ZrSiC₂ in P6₃mc, hexagonal; PW91; energy of formation -0.06 eV/atom
ordered In₀.₂₅Ga₀.₂₅Al₀.₅Sb in Pmm2, orthorhombic; DFT-PBEsol; bulk modulus 51 GPa
Sr₄V₂O₇ in Cmce, orthorhombic; PBE+U; energy of formation -2.88 eV/atom
double perovskite Ba₂YBiO₆, in the unit cell of Ba₂YNbO₆; GLLB-SC; theoretical smallest direct gap 4.682 eV
PbSi₅N₈ in R3̄m, rhombohedral, (0001)-plane biaxial strain: +4.5%; PET-OMat-S (machine-learned potential); energy relative to the unstrained cell 65.01 meV/atom; mean in-plane stress, positive in tension 22.15 GPa
CdZn₅S₄Se₂ in P3m1, trigonal; MACE-MPA-0+D3(BJ) (machine-learned potential); shear modulus (Hill average) 25.34 GPa; Young's modulus (Hill average) 67.75 GPa; elastic constant C11 104.0 GPa; elastic constant C12 56.53 GPa; elastic constant C13 43.10 GPa; elastic constant C33 130.3 GPa
ordered Ge₀.₂₅Si₀.₇₅ in P3m1, trigonal, (0001)-plane biaxial strain: +3%; DFT (LDA); energy relative to the unstrained cell 23.88 meV/atom; mean in-plane stress, positive in tension 5.953 GPa
MnCo in R-3m, -2% uniaxial strain along [11-20]; MACE-MPA-0 (machine-learned potential); volume 10.6 Å³/atom
Y2SbTe2S in P-3m1; DFT-r2SCAN; density of states within about 0.2 eV of the Fermi level 0.524 states/eV per atom
CsRbSnF6 in P3m1; DFT (LDA); volume 16.6 Å³/atom
fcc La in Fm-3m; DFT (LDA); elastic constant C44 24.47 GPa; Poisson's ratio (Hill average) 0.233; longitudinal speed of sound in a polycrystal 2.755 km/s; transverse speed of sound in a polycrystal 1.626 km/s; elastic Debye temperature 168.7 K; vs experiment: C44 18 GPa (fcc, single crystal, 298 K, metastable fcc phase), Poisson's ratio 0.28 (fcc, polycrystal, derived from measured elastic moduli), Debye temperature 132 K (fcc); La (hexagonal, P63/mmc): longitudinal speed of sound 2.77 km/s (293 K); La (α, P63/mmc): transverse speed of sound 1540 m/s
CaAl₂HfO₆ in R32, rhombohedral; DFT-PBE; mean electron mass 0.71 m_e
CsCNS in Pnma, orthorhombic, +2.4% [010]/[001] shear strain; PBEsol+D3(BJ) (remark: doubtful); hole mass (harmonic mean over directions) 2.761 m_e
NbTi₃O₈ in C2/m, monoclinic; DFT-r2SCAN; lattice constant a 9.327 Å; lattice constant b 5.972 Å; lattice constant c 4.664 Å; density 4.660 g/cm³; mean distance to the nearest neighbour 1.975 Å; β of the conventional cell 90.42 °
Y₂Mn₂O₇ in Fd3̄m, cubic, moments aligned ferromagnetically; PBEsol+U; net moment 0.55 μB/atom; vs experiment: Y2Mn2O7 (Fd-3m): saturation moment per atom 0.4818 μB (powder, 5 K, magnetization versus field)
Ag2TaNbO6 in R-3; MACE-MPA-0 (machine-learned potential); shear modulus (Hill average) 69.81 GPa; Young's modulus (Hill average) 183.4 GPa; elastic constant C11 267.1 GPa; elastic constant C12 100.1 GPa; elastic constant C13 123.4 GPa; elastic constant C33 250.1 GPa
2H-SnS₂; PET-OMAD-S+D3(BJ) (machine-learned potential); volume 21.0 Å³/atom
Zn2AsBr in R3m; DFT (LDA); density 5.009 g/cm³; mean distance to the nearest neighbour 2.404 Å; lattice constant a 4.060 Å; lattice constant c 19.90 Å; mean distance from the Zn site to its first shell of neighbours 2.464 Å
NbWSe₄ in P6̄m2, hexagonal, (0001)-plane biaxial strain: +2.4%; PBE+D3(BJ); lattice constant a 3.425 Å; lattice constant c 12.54 Å; density 7.725 g/cm³; mean distance to the nearest neighbour 2.578 Å; shortest distance from Se to its first shell of neighbours 2.563 Å; longest distance from Se to its first shell of neighbours 2.593 Å
HfZrCN in P2/m, monoclinic, -1% uniaxial deformation along [001]; MACE-MPA-0 (machine-learned potential); volume 12.2 Å³/atom
GaAl3Sb4 in P-4m2, at 8 GPa; DFT (LDA); theoretical band gap 0.77 eV
ordered Ge₀.₇₅Si₀.₂₅ in C2/m, monoclinic, +2% uniaxial deformation along [001]; Tersoff (force field) (remark: without LO-TO splitting); top optical phonon 488 cm-1
Ca₃CrNiO₆ in C2/c, monoclinic; PBE+U; energy of formation -2.55 eV/atom
Sr₂NbRuO₆ in P4/mbm, tetragonal; DFT-r2SCAN; net moment 0.12 μB/atom
BeGeBi₂ in R3m, rhombohedral; DFT-PBE; volume 29.0 Å³/atom
marcasite-type RuAs₂ in Pnnm, orthorhombic, +1.5% uniaxial deformation along [010]; WC; energy relative to the unstrained cell 4.122 meV/atom; uniaxial stress, positive in tension 5.013 GPa
InAlN2 in P3m1; DFT-r2SCAN; bulk modulus 168 GPa
SnGe₄Si in P3m1, trigonal, (112̄0)-plane biaxial strain: -2.25%; DFT-r2SCAN; volume 23.5 Å³/atom
SnSi5N8 in R-3m; DFT-PBEsol (remark: without LO-TO splitting); top optical phonon 904 cm-1
Sc₂GeSiO₇ in Cm, monoclinic; DFT-PBE (remark: doubtful); hole mass (harmonic mean over directions) 3.010 m_e
ordered PbZr₀.₅Ti₀.₅O₃ in Pmm2, orthorhombic; SevenNet-0 (machine-learned potential); volume 14.5 Å³/atom
CuAl₂ in P3̄m1, trigonal; DFT-PBE; volume 14.7 Å³/atom; vs experiment: CuAl2 (I4/mcm): volume 14.96 Å³/atom (diffraction)